Calculated properties

Experiment gives PtB (P63/mmc) a volume of 9.91 Å³/atom (diffraction). Calculations on PtB in C2/m with hybrid DFT (HSE06) yield an average volume per atom of 11 Å³/atom.

With rVV10, we obtain for InSe in #12 (-1.5% biaxial strain in the (100) plane) (remark: doubtful: it relaxed to a cell whose proportions differ from the given one's by over 8%) an average volume per atom of 27 Å³/atom.

Calculations on 2H-NbS2 with rVV10 yield an average volume per atom of 20 Å³/atom.

Calculations on La2NiPd in #123 with DFT (r2SCAN) yield an average volume per atom of 23 Å³/atom.

Calculations on Co4Pt5 in #139 with MACE-MPA-0 (machine-learned potential) yield an average volume per atom of 14 Å³/atom.

Calculations on InAuI2 in #12 (+0.5% uniaxial strain along [100]) with hybrid DFT (HSE06) yield an average volume per atom of 42 Å³/atom.

With rev-vdW-DF2, we obtain for Ru5Cu in #187 an average volume per atom of 13 Å³/atom.

Calculations on CuTa2Sb3 in P-4m2 with LAK yield an average volume per atom of 20 Å³/atom.

With DFT (r2SCAN), we obtain for ordered CdSe0.6Te0.4 in #160 (-1.5% uniaxial strain along [0001]) an average volume per atom of 31 Å³/atom.

With TM, we obtain for TaNbSi2C4 in #156 (-1.5% biaxial strain in the (10-10) plane) an average volume per atom of 12 Å³/atom.

Calculations on PdGaO2 in P63/mmc with SevenNet-l3i5 (machine-learned potential) yield an average volume per atom of 12 Å³/atom.

With DFT-PBEsol, we obtain for SrMg2H6 in #123 (at 4 GPa) an average volume per atom of 12 Å³/atom.